DFT results

At the PET-OMAD-S (machine-learned potential) level, TaNbN2 (space group No. 25) shows a shear modulus (Hill average) of 197.0 GPa and a Young's modulus (Hill average) of 486.7 GPa.
At the PET-OMat-S+D3(BJ) (machine-learned potential) level, a two-dimensional (2D) nanosheet of Bi2Sb2SeTe5 (space group No. 6) (1L) shows a formation energy of -0.12 eV/atom.
At the DFT (PBEsol) level, GaAlAsN (space group Cm) shows a density of 4.908 g/cm³, a mean distance to the nearest neighbour of 2.066 Å, a lattice constant a of 6.183 Å, a lattice constant b of 10.58 Å, a lattice constant c of 5.763 Å and a β of the conventional cell of 90.47 °.
According to r2SCAN meta-GGA, a neutral As-on-In antisite defect in BiInAsSb (space group No. 160) (periodic cell with 28 atoms) has a density of states within about 0.4 eV of the Fermi level of 0.500 states/eV per atom.
According to r2SCAN meta-GGA, CsCl-type MgSc has a volume of 23.3 Å³/atom.
At the r2SCAN+rVV10 level, anti-Ruddlesden–Popper Ca4As2O(100) (film thickness 9.0 Å) shows an electron affinity of 2.24 eV.
At the LAK level, SnSi3 (space group I-42d) (remark: doubtful: it includes the strain energy of another functional's geometry) shows an energy of mixing from Sn and Si in the I41/amd structure of 150.5 meV/atom.
According to DFT (PBEsol), a Zn-on-Ga substitution (site 2 of 2) in GaAlN2 (space group No. 156) (1-in-8 replacement) has a substitution energy of 2.40 eV.
According to HSE06 hybrid DFT, ScInN2 (space group P3m1) has a theoretical smallest direct gap of 2.536 eV.
According to DFT (PBEsol), CsCl-type HfOs(110) (film thickness 6.8 Å) has a mean distance to the nearest neighbour of 2.740 Å, a distance between the film's outermost nuclei of 4.573 Å and a shortest distance between two atoms of 2.689 Å.
At the r2SCAN meta-GGA level, a neutral In vacancy (site 1 of 5) in In5PAs4 (space group Cm) (30-atom cell) shows a mean outward shift of the defect site's first shell of neighbours of -0.262 Å and a largest shift of a host atom of 0.315 Å.
According to HSE06@PBE, the (10-10) surface of wurtzite GaP (space group P63mc) (6.6 Å film) has a theoretical band gap of 2.21 eV. Experiment gives GaP (wurtzite, P63mc) a band gap of 2.13 eV (nanostructure, 4 K).
At the DFT (PBE) level, CaZrO3 (space group Imma) shows a density of 4.455 g/cm³, a mean distance to the nearest neighbour of 2.152 Å, a lattice constant a of 5.800 Å, a lattice constant b of 8.081 Å, a lattice constant c of 5.703 Å and a mean distance from Zr to its 6 nearest neighbours of 2.109 Å. When CaZrO3 (perovskite type, Pnma) is measured, the density is 4.621 g/cm³ (X-ray cell volume).
According to DFT (PBE), a Pt-on-Cu substitution in L10 NiCu (space group No. 123) (1-in-16 replacement) (remark: doubtful) has a density of states within about 0.4 eV of the Fermi level of 1.155 states/eV per atom, a spin polarisation near the Fermi level of -19.86 % and a net spin moment of the cell of 2.9 μB.
According to DFT (PBEsol), a Cu-on-Ni substitution in K2NiAs2 (space group No. 15) (1-in-6 replacement) has a theoretical gap between filled and empty levels of 0.000 eV.
At the DFT (PBEsol) level, Ni3Fe (space group No. 139) shows a density of states within about 0.4 eV of the Fermi level of 0.972 states/eV per atom, a spin polarisation near the Fermi level of -53.01 % and a largest spin moment on one atom of 2.752 μB. In the lab, Ni3Fe (phase not stated) shows an ordered moment of 2.97 μB (for Fe, ordered alloy, order about 0.9 assumed, neutron diffraction).
At the vdW-DF level, a sheet of In4Te2SeS (space group Pm) (1 layer) (remark: doubtful) shows an ionization potential of 5.15 eV.
At the PBE+D3(BJ) level, B3N2P(010) (space group No. 8) (film thickness 5.3 Å) shows an ionization potential of 5.35 eV.
At the DFT (PBE) level, the neutral N vacancy (next to 2 Hf and 4 Ti) in Hf3TiC2N2 (space group No. 99) (periodic cell with 32 atoms) shows a density of states within about 0.4 eV of the Fermi level of 0.251 states/eV per atom.
According to DFT (PBEsol), the (001) surface of FeSi-type RuSi (space group P213) (9.5 Å film) has a work function of 4.69 eV.
According to DFT (PBEsol), CdZnO2 (space group No. 156) has a volume of 13.9 Å³/atom.
According to PET-OMat-S+D3(BJ) (machine-learned potential), Sn3GeS8 (space group I-42m) has a volume of 24.4 Å³/atom.
At the DFT-LDA level, neutral interstitial Li in InGa2AlS6 (space group No. 146) (periodic cell with 30 atoms) shows a largest shift of a host atom of 0.262 Å.
At the SevenNet-0+D3(BJ) (machine-learned potential) level, SrPbHfTiO6 (space group No. 47) shows a volume of 13.1 Å³/atom.
At the r2SCAN meta-GGA level, NaLaHf2O6 (space group No. 121) shows a lattice constant a of 5.654 Å, a lattice constant c of 8.240 Å, a density of 7.753 g/cm³, a mean distance to the nearest neighbour of 2.159 Å and a mean distance from Hf to its 6 nearest neighbours of 2.064 Å.
According to DFT (PBEsol), TaMn2Al(110) (space group No. 225) (film thickness 6.3 Å) has a density of states within about 0.2 eV of the Fermi level of 0.941 states/eV per atom, a spin polarisation near the Fermi level of -31.99 % and a largest spin moment on one atom of 2.196 μB.
According to r2SCAN+D3(BJ), the neutral P vacancy in boron subphosphide (space group No. 166) (periodic cell with 28 atoms) has a net spin moment of the cell of 1 μB and a largest spin moment on one atom of 0.278 μB.
According to MS2, antifluorite dilithium oxide(111) (film thickness 5.3 Å) has an electron affinity of 0.94 eV.
At the DFT (PBEsol) level, the neutral Bi vacancy in sodium hexafluorobismuthate (space group No. 225) (periodic cell with 32 atoms) (remark: doubtful) shows a net spin moment of the cell of 5 μB.
According to r2SCAN meta-GGA, the neutral Mg vacancy (4-fold site) in Mg2AsI (space group No. 156) (biaxial ε∥ = -0.75%, (0001) plane in the ordered lattice's basis, cell size 36 atoms) (remark: doubtful: the moment doesn't fit the electron count, so bands are partly filled on this k-mesh) has a net spin moment of the cell of 1 μB and a largest spin moment on one atom of 0.384 μB.
According to PET-OMat-S (machine-learned potential), Zr3InCN3 (space group No. 123) has an energy of mixing from In4CN3 and Zr4CN3 in the Pm-3m structure of 68.77 meV/atom.
At the DFT (PBE) level, a sheet of Sn2GeSe6 (space group P-31m) (2 layers) shows an electron effective mass of 0.29 m_e.